First-principles data

HSE gives ZnTl3AsSe4 [P1] (+1% biaxial strain in the (001) plane, other dimensions held) a calculated lowest direct bandgap of 0.776 eV, a total energy per atom referenced to zero strain of 1.082 meV/atom and an average in-plane normal stress (+ tensile, − compressive) of 0.622 GPa.

HSE predicts that monoclinic BaHfAs2O8 [C2/m] has a calculated lowest direct bandgap of 6.156 eV.

HSE gives Ta4Fe2NiPdSn4 [I-4] a calculated lowest direct bandgap of 1.427 eV and a hole effective mass (harmonic mean over directions) of 1.364 m0.

r2SCANh predicts that orthorhombic aluminum tetraoxycarbide [Cmc21] (+0.5% uniaxial strain along [100]) has a calculated lowest direct bandgap of 5.164 eV and a median energy of optical excitations of 10.54 eV.

In experiments on unstrained MoSe2 (P63/mmc), the smallest direct gap is 1.57 eV (300 K, A exciton transition energy, exciton binding not added). vdW-DF-cx predicts that 3R-MoSe2 [R3m] (+2% uniaxial strain along [0001]) has a calculated lowest direct bandgap of 1.588 eV.

HSE predicts that Hg2Zn5S7 [I-4m2] (-2% biaxial strain in the (001) plane) has a calculated lowest direct bandgap of 1.696 eV, a hole effective mass (harmonic mean over directions) of 0.487 m0, a total energy per atom referenced to zero strain of 4.252 meV/atom and an average in-plane normal stress (+ tensile, − compressive) of -1.612 GPa.

HSE predicts that Ga2Al5As4Sb3 [R3m] has a calculated lowest direct bandgap of 0.522 eV.

HSE predicts that monoclinic Al2Se3S2 [Cm] (on the lattice of Ga2Se3S2) has a calculated lowest direct bandgap of 3.002 eV, an isotropic shear modulus μ (Hill approximation) of 19.42 GPa, a Young's modulus E in the Hill approximation of 40.58 GPa, a ν_VRH of 0.045, a longitudinal sound speed in the polycrystalline material of 3.435 km s⁻¹ and a shear sound speed (polycrystalline) of 2.371 km s⁻¹.

As measured, CdO (Fm-3m) has a smallest direct gap of 2.29 eV (polycrystal, optical, degenerate n-type, annealed at 1000 C, Burstein-shifted, photocurrent spectroscopy). HSE03 predicts that CdO [Fm-3m] (+0.75% uniaxial strain along [001]) has a calculated lowest direct bandgap of 1.901 eV.

HSE predicts that hexagonal CsSrCO3F [P-6m2] (-1% biaxial strain in the (11-20) plane) has a calculated lowest direct bandgap of 6.048 eV, a total energy per atom referenced to zero strain of 1.221 meV/atom and an average in-plane normal stress (+ tensile, − compressive) of -0.890 GPa.

As measured, unstrained AlAs (zincblende, F-43m) has a smallest direct gap of 3.02 eV (300 K, earlier measurement quoted from literature). mBJ predicts that SC16 aluminum arsenide (on the lattice of GaAs) has a calculated lowest direct bandgap of 0.992 eV.

HSE predicts that tetragonal Sr3Hf2Se7 [I4/mmm] has a calculated lowest direct bandgap of 1.322 eV.